Calculated properties

1. Mg2AgCd in Fm-3m: SCAN average DOS within approximately ±0.2 eV of the Fermi level 0.251 states/eV per atom, average vF 13.39 10⁵ m/s
2. HfGe2TiO8 in C2/m, on the lattice of HfZr2TiO8: GGA-PBEsol minimum optical phonon frequency ω_min at the Γ point (imaginary modes negative) -144.9 cm⁻¹
3. copper gallium oxide in Pna2_1, -1.5% biaxial strain in the (100) plane, other dimensions held: r²SCAN theoretical energy gap 0.30 eV; vs lab value: CuGaO2 (Pna21): optical gap 1.47 eV (at an unstated temperature, by diffuse reflectance, on a powder)
4. Rb2PbGeO4 in C2, on the lattice of Cs2PbGeO4: r²SCAN (remark: doubtful) me* 1.71 m₀
5. WReO6, 2D sheet, +4.8% biaxial strain in its plane: PET-MAD-S 1.6 (machine-learned potential) minimum optical phonon frequency ω_min at the Γ point (imaginary modes negative) -232.0 cm⁻¹
6. Sc3C2I in P-3m1: GGA-PBEsol G_VRH 70.37 GPa, VRH Young's modulus 171.8 GPa, elastic stiffness constant C11 235.9 GPa, elastic stiffness constant C12 64.25 GPa, elastic stiffness constant C13 41.39 GPa, elastic stiffness constant C33 172.2 GPa
7. TaNbC2 in P-6m2: GGA-PBEsol ab-plane ρ × λ 11.10 10⁻¹⁶ Ω m², c-axis resistivity scaling figure of merit (ρ0λ) 5.809 10⁻¹⁶ Ω m²
8. MnCoPdNi in Pmmm, +1% biaxial strain in the (001) plane: DFT-LDA average DOS within approximately ±0.2 eV of the Fermi level 1.399 states/eV per atom, electron spin polarization in an energy window around EF -6.11 %, max. atomic spin moment ms 2.958 μB
9. HfWTe8 in P422, -0.75% biaxial strain in the (001) plane: MACE-MPA-0 (machine-learned potential) total energy per atom referenced to zero strain 1.051 meV atom⁻¹, average in-plane normal stress (+ tensile, − compressive) -0.759 GPa
10. WSbO4 in I4_1/a: GGA-PBEsol crystallographic density Dx 8.067 g/cm3, mean nearest-neighbour (NN) spacing 1.940 Å, unit-cell parameter a 5.234 Å, c 11.11 Å, average distance from the Sb site to its 8 nearest neighbors 2.395 Å
11. CaF2-type PtGa2: GGA-PBEsol average DOS within approximately ±0.2 eV of the Fermi level 0.419 states/eV per atom, average vF 9.752 10⁵ m/s
12. YScGa4N6 in Cm, +1.2% biaxial strain in the (001) plane: rev-vdW-DF2 (remark: doubtful) directionally averaged hole effective mass (harmonic mean) 2.245 m₀